V2(PO4)3 (P21/c): calculated and measured properties

### Volume
| source | value | notes |
|---|---|---|
| r2SCAN+U | 12.01 Å³/atom | calculated |
| lab | 12.20 Å³/atom | diffraction |